Simulation summary

| crystal | space group | system | theory | remark | result | measured |
|---|---|---|---|---|---|---|
| CoCdO2 | Pmc2_1, #26 | - | PET-OMat-S (machine-learned potential) | - | shear modulus (Hill average) 25.16 GPa; Young's modulus (Hill average) 69.97 GPa | - |
| 4H diamond (C) | - | - | SCC-DFTB (tight binding) | - | shear modulus (Hill average) 567.9 GPa; Young's modulus (Hill average) 1256 GPa; elastic constant C11 1329 GPa; elastic constant C12 176.9 GPa; elastic constant C13 83.27 GPa | C (diamond, Fd-3m): shear modulus = 535 GPa (Voigt-Reuss-Hill average), Young's modulus = 1000 GPa (type IIa) |
| HgCdS2 | P-4m2, #115 | - | PBEsol | - | shear modulus (Hill average) 16.60 GPa; Young's modulus (Hill average) 45.66 GPa; elastic constant C11 89.66 GPa; elastic constant C12 38.86 GPa; elastic constant C13 54.78 GPa | - |
| Cu2Li2SeTe | P4mm, #99 | - | PBEsol | - | shear modulus (Hill average) 20.67 GPa; Young's modulus (Hill average) 54.39 GPa; elastic constant C11 110.3 GPa; elastic constant C12 7.65 GPa; elastic constant C13 33.83 GPa | - |
| HgZnSeTe | R3m, #160 | - | PBEsol | - | shear modulus (Hill average) 17.05 GPa; Young's modulus (Hill average) 45.77 GPa; elastic constant C11 70.64 GPa; elastic constant C12 34.50 GPa; elastic constant C13 34.66 GPa; elastic constant C33 88.86 GPa | - |
| AlGaO3 | R32, #155 | lattice parameters set to InAlO3 values | PBE | - | shear modulus (Hill average) 52.36 GPa; Young's modulus (Hill average) 134.6 GPa; elastic constant C11 201.6 GPa; elastic constant C12 92.63 GPa; elastic constant C13 24.76 GPa | - |
| CaK2NI | P4/mmm, #123 | - | PBE | - | shear modulus (Hill average) 13.99 GPa; Young's modulus (Hill average) 34.16 GPa; elastic constant C11 31.33 GPa; elastic constant C12 4.38 GPa; elastic constant C13 12.66 GPa; elastic constant C33 87.88 GPa | - |
| GaNbS4 | P2/m | - | PET-OMAD-S+D3(BJ) (machine-learned potential) | - | shear modulus (Hill average) 30.37 GPa; Young's modulus (Hill average) 75.98 GPa | - |
| PtSe | P42/mmc | - | PBEsol | - | shear modulus (Hill average) 23.16 GPa; Young's modulus (Hill average) 65.27 GPa; elastic constant C11 164.6 GPa; elastic constant C12 56.20 GPa; elastic constant C13 114.5 GPa; elastic constant C33 268.6 GPa | - |
| wurtzite HgS | - | - | PBEsol | doubtful | shear modulus (Hill average) 12.60 GPa; Young's modulus (Hill average) 35.33 GPa; elastic constant C11 77.34 GPa; elastic constant C12 55.32 GPa; elastic constant C13 45.84 GPa; elastic constant C33 88.52 GPa | - |
| wurtzite GaN | - | - | LDA | - | shear modulus (Hill average) 109.8 GPa; Young's modulus (Hill average) 278.1 GPa; elastic constant C11 355.9 GPa; elastic constant C12 135.4 GPa; elastic constant C13 100.5 GPa | shear modulus = 121 GPa (hexagonal, Voigt average of measured single-crystal stiffnesses), Young's modulus = 308 GPa (single crystal), C11 = 390 GPa (single crystal, 300 K), C12 = 145 GPa (wurtzite), C13 = 106 GPa (wurtzite) |
| cubic HfPbO3 | Pm-3m, #221 | - | PET-OMAD-S (machine-learned potential) | - | shear modulus (Hill average) 87.43 GPa; Young's modulus (Hill average) 224.4 GPa; elastic constant C11 342.9 GPa; elastic constant C12 87.68 GPa; elastic constant C44 67.61 GPa; Poisson's ratio (Hill average) 0.283 | - |
| AlGa2N3 | I-4m2, #119 | - | LDA | - | shear modulus (Hill average) 115.1 GPa; Young's modulus (Hill average) 289.7 GPa; elastic constant C11 390.5 GPa; elastic constant C12 56.41 GPa; elastic constant C13 155.8 GPa | - |
| Ta10Ge5Si | Fmm2, #42 | - | MACE-MPA-0 (machine-learned potential) | - | shear modulus (Hill average) 114.1 GPa; Young's modulus (Hill average) 296.7 GPa | - |
| YSc3InN5 | R3m | - | PET-OMat-S (machine-learned potential) | - | shear modulus (Hill average) 113.6 GPa; Young's modulus (Hill average) 281.3 GPa; elastic constant C11 352.6 GPa; elastic constant C12 104.7 GPa; elastic constant C13 86.20 GPa; elastic constant C33 354.0 GPa | - |
| rock-salt YN | Fm-3m | - | WC | - | shear modulus (Hill average) 132.3 GPa; Young's modulus (Hill average) 317.0 GPa; elastic constant C11 359.0 GPa; elastic constant C12 82.89 GPa; elastic constant C44 128.6 GPa | - |